Computed values

Task: estimate the r2SCAN meta-GGA result for LaFeAl4 [Pmma].
Answer: volume per atom 19 Å³ per atom

Task: estimate the r²SCAN+U result for LiCrGe2O6 [C2/c].
Answer: density 4.47 g/cm³ and formation energy with respect to competing phases 43 meV atom⁻¹

Task: estimate the Boltzmann equation in r²SCAN+rVV10, with Br's mass set to 35.5 result for PdTeIBr [P-1] (temperature: 300, mass of: Br, mass: 35.5).
Answer: relative coherence contribution to the lattice thermal conductivity at 300 K (BTE, r2SCAN, one element's mass changed) 5.00 %, four-phonon contribution to the total scattering rate of heat-carrying phonons at 300 K with one element's mass modified (BTE, r2SCAN) 10.0 %, phonon MFP at 50% κ_L accumulation at 300 K from the r2SCAN BTE with the atomic mass of one element modified 15.2 nm, lattice thermal conductivity along the a axis at 300 K from the Boltzmann transport equation in r2SCAN with the atomic mass of one element changed 2.20 W/m-K, κ_L along b at 300 K (r2SCAN, phonon BTE, modified mass for one element) 2.63 W/m-K and κ_ph ∥ c (300 K, phonon BTE, DFT-r2SCAN, modified mass for one element) 0.97 W/m-K

Task: estimate the r²SCAN+rVV10 result for Sc3CAs [Cmcm].
Answer: formation enthalpy -1.0 eV/atom

Task: estimate the r²SCAN+DMFT at 600 K with a fixed double counting result for La3Mn4Sn4 [Immm].
Answer: relative change in resistivity for a tenfold reduction in the assumed scattering rate 5 %, DMFT power factor in the paramagnetic state at 600 K 0.9 μW/(cm K²) and κ_el (DMFT, PM phase, T = 600 K) 4.7 W/m-K

Q: What does Boltzmann equation in r²SCAN give for BaCaMgP2 [Cmc21]?
A: The proportion of κ_L due to wave-like phonon tunnelling at 300 K (Boltzmann equation, r2SCAN) is 4.36 %, the lattice thermal conductivity anisotropy ratio κ_max/κ_min at 300 K (BTE, r2SCAN) is 1.78, the smallest principal value of the lattice thermal conductivity tensor at 300 K from the Boltzmann transport equation with r²SCAN is 2.05 W/m-K, the mean ratio of phonon line width to phonon frequency at 300 K (DFT-BTE, r2SCAN) is 1.65 % and the average κ_L (r2SCAN, 300 K) is 2.76 W/m-K.

Q: What does r2SCAN meta-GGA give for KLi3PbO4 [P-1]?
A: The bulk elastic modulus is 67 GPa.

Task: estimate the r²SCAN+rVV10 result for orthorhombic MgSiN2 [Pna21].
Answer: density 3.17 g/cm³, formation energy with respect to competing phases -216 meV atom⁻¹ and cohesive energy (E_coh) 5.48 eV/atom
As measured, it has a density of 3140 kg/m³ (ceramic, 300 K).

Q: What does r2SCAN meta-GGA give for Au8GeS6(1 0 1) [Pna21] (remark: perhaps lowered by a distortion)?
A: The surface energy σ is 0.3 J/m2.

Task: estimate the HSE06 hybrid DFT result for wolframite-type ScNbO4 [P2/c] (temperature: 300).
Answer: lattice thermal conductivity along the most conductive direction at 300 K from the Boltzmann transport equation with HSE06 10.83 W/m-K, Tr(κ_L)/3 of the isotope-pure crystal at 300 K from the phonon Boltzmann equation with HSE06 8.51 W/m-K, 4-phonon scattering normalised by total scattering for heat-transporting modes at 300 K (phonon Boltzmann equation, HSE06 hybrid DFT) 3.8 %, Λ_50 at 300 K (phonon BTE, HSE06) 24.1 nm, κ_L along a at 300 K (HSE06, BTE) 8.80 W/m-K and bb component of the lattice thermal conductivity tensor at 300 K (BTE with HSE06 force constants) 5.90 W/m-K

Task: estimate the HSE06 hybrid DFT result for Cu2CdIn2Se5 [Cm].
Answer: lattice thermal conductivity along the most conductive direction at 300 K from the Boltzmann transport equation with HSE06 5.05 W/m-K

Task: estimate the HSE06 hybrid DFT result for Mo3N2 [R-3m].
Answer: calculated energy gap 0.0 eV

Task: estimate the HSE06 hybrid DFT result for KCuTe [P63/mmc].
Answer: formation enthalpy -0.8 eV/atom

Q: What does Boltzmann equation in PET-OMat, on a structure that the potential relaxed and DFT didn't give for calcite-type VBO3 [R-3c] (temperature: 300, grain: 50) (remark: without scattering by spins)?
A: The BTE-calculated LTC along the b axis at 300 K using a machine-learning force field (MLFF) is 31.75 W/m-K, the lattice contribution to the c-axis thermal conductivity at 300 K from Boltzmann transport theory with a machine learning potential (MLP) is 29.32 W/m-K and the mean phonon thermal conductivity κ_ph at 300 K and 50 nm grain size from the Boltzmann transport equation with a machine-learned interatomic potential is 16.46 W/m-K.

Task: estimate the the bands' velocities (r²SCAN, with PBEsol's spin-orbit correction) result for Ti2PbSi3 [Pmmn].
Answer: r2SCAN plasma energy including any spin-orbit correction 2.39 eV

Task: estimate the r²SCAN+rVV10 result for Li6CuIn12 [R-3].
Answer: magnetization M 0.0 μ_B/atom

Q: What does DFT-LDA give for Zr4SiC3 [P63/mmc] (compare: mixture)?
A: The V_LDA is 14.05 Å³ per atom and the energy of formation ΔE_f (DFT-LDA) is -0.909 eV/atom.

Q: What does AMSET without the carriers' screening of phonons (r²SCAN's bands fitted to HSE06's, with spin-orbit coupling) give for Cu2CdSiSe2S2 [C2]?
A: The p-type carrier mobility at 600 K computed with AMSET is 13 cm² V⁻¹ s⁻¹, the AMSET power factor S²σ at optimal hole doping at 600 K is 21.7 μW/(cm K²), the S (AMSET, p = 10¹⁹ cm⁻³, T = 600 K) is 475 μV/K, the maximum p-type thermoelectric figure of merit at 600 K (assumed κ_L) is 0.67, the second-best-axis μ_p at 600 K computed with AMSET is 13 cm² V⁻¹ s⁻¹ and the intrinsic hole–polar-phonon scattering rate at 600 K is 136.5 per ps.

Q: What does TASK give for TiNb2O6 [Pmn21]?
A: The calculated energy gap is 0.8 eV.

Q: What does r2SCAN meta-GGA give for YRhGa3Ge(0 0 1) [I4/mmm]?
A: The surface energy σ is 0.9 J/m2.

Q: What does r²SCAN+U give for brunogeierite (Fe2GeO4)?
A: The calculated Kane parameter E_p for the transition across the lowest direct bandgap is 0.00 eV, the calculated absorption onset relative to the band gap is 1.14 eV, the birefringence Δn at 589 nm is 0.014 and the 589 nm refractive index is 2.15.

Q: What does r2SCAN meta-GGA give for Sc2CoP [Amm2]?
A: The shear modulus G is 69 GPa and the elastic modulus is 170 GPa.

Q: What does r2SCAN meta-GGA give for Mn3Pt(30-31) [P63/mmc]?
A: The surface energy σ is 1.7 J/m2.

Q: What does r2SCAN meta-GGA give for Mn3Fe3(PO4)4 [P-1]?
A: The volume per atom is 12 Å³ per atom.

Q: What does HSE06 hybrid DFT give for Ruddlesden-Popper Ba2ZrO4?
A: The HSE06 integrated intensity of the strongest infrared band is 1897 km/mol per formula unit, the volume-normalised total infrared band strength at the HSE06 level is 63.21 km/mol per Å³, the fraction of the total IR intensity in the strongest line (HSE06) is 26 % and the frequency of the highest optical mode at Γ calculated with the HSE06 hybrid functional, neglecting LO–TO splitting is 541 cm^-1.

Task: estimate the r2SCAN meta-GGA result for Cr5Si [Cmmm].
Answer: bulk elastic modulus 95 GPa

Q: What does r2SCAN meta-GGA give for DyCu4Zn2 [I4/mmm]?
A: The formation enthalpy is -0.2 eV/atom.

Q: What does a switching path (energies and Berry phases in r²SCAN+rVV10) give for K3GdI6 [C2]?
A: The intrinsic coercive field is 207.7 MV/cm.

Q: What does r²SCAN0 give for Ca3Ga4O9 [Cmm2]?
A: The calculated min. direct gap is 5.63 eV, the density is 4.29 g/cm³ and the formation energy with respect to competing phases is -3 meV atom⁻¹.

Task: estimate the r²SCAN+rVV10 result for MgScAlO4 [P21/m].
Answer: formation enthalpy -3.4 eV/atom

Task: estimate the r²SCAN+rVV10 result for Ti2Cu3 [P4/nmm].
Answer: formation enthalpy -0.1 eV/atom
As measured, Ti2Cu3 (P4/nmm) has a formation enthalpy of -46.8 kJ/mol (calorimetry).

Q: What does r²SCAN+rVV10 give for Mg3Al2Se6 [R-3m]?
A: The magnetization M is 0.0 μ_B/atom.